Crystal; Space group; System; experiment; Functional; Remark; Result
NiAsO2; P1, No. 1; spins antiparallel between neighbouring (110) planes; -; DFT-HSE06; -; largest spin moment on one atom 1.672 μB
TlSrF3; Pm-3m; on the lattice of TlYbF3; -; MS1; -; "onset of strong absorption (10 per μm) 4.894 eV; reflectance at 589 nm 8.245 %; refractive index at 589 nm 1.806; extinction coefficient at 589 nm 0.000; refractive index at 193 nm 2.024; extinction coefficient at 193 nm 0.960"
Mn4FePtNi4; P4mm, No. 99; -; -; DFT-HSE06; -; "density of states within about 0.2 eV of the Fermi level 0.190 states/eV per atom; spin polarisation near the Fermi level 23.08 %; largest spin moment on one atom 4.069 μB"
MoPdSe4; P21/c, No. 14; -; -; optB88-vdW; -; density of states within about 0.4 eV of the Fermi level 0.603 states/eV per atom
In2GaB2N5; R3m; -; -; AM05; -; theoretical band gap 0.56 eV
Mo3WO12; Cm; +1% biaxial strain in the (001) plane; -; SOGGA11; -; theoretical smallest direct gap 2.049 eV
VO2; Fm-3m; on the lattice of WO2; -; WC; -; net magnetic moment 0.33 μB/atom
W2S3Se; R3m, No. 160; (0001) in-plane biaxial strain of -1.2%; -; PET-MAD-S 1.6+D3(BJ) (machine-learned potential); -; "energy relative to the unstrained cell 5.058 meV/atom; mean in-plane stress, positive in tension -3.679 GPa"
CaMnF6; P312; -; -; revPBE0; -; volume 14.4 Å³/atom
CaAgGa6; P4/mmm; at 5 GPa; -; BEEF-vdW; -; density of states within about 0.2 eV of the Fermi level 0.281 states/eV per atom
HfCo2Sn; P42/mmc, No. 131; ferromagnetic order; HfCo2Sn (Fm-3m): saturation moment per atom 0.5025 μB (polycrystal, SQUID magnetometry); DFT-r2SCAN; doubtful; net magnetic moment 0.50 μB/atom
Ba3Sc2Cr2As2O5; I4/mmm, No. 139; (100) in-plane biaxial strain of -3%; -; DFT-HSE06; -; net magnetic moment 0.00 μB/atom
Sc4As2SbSe; P2/m, No. 10; -; -; mBEEF; doubtful: it includes the strain energy of another functional's geometry; formation energy -1.45 eV/atom
C4H6N10; P21/c, No. 14; -; -; r2SCAN+D3(BJ); -; formation energy -0.01 eV/atom
Sc3ZnS; Cmcm, No. 63; -; -; DFT-r2SCAN; -; "density 3.851 g/cm³; mean distance to the nearest neighbour 2.566 Å; lattice constant a 3.626 Å; lattice constant b 11.69 Å; lattice constant c 9.450 Å; mean distance from the S site to its 6 nearest neighbours 2.512 Å"
V4AuAlGe2; P-6m2, No. 187; -; -; MACE-MPA-0 (machine-learned potential); without LO-TO splitting; highest zone-center phonon frequency 340 cm-1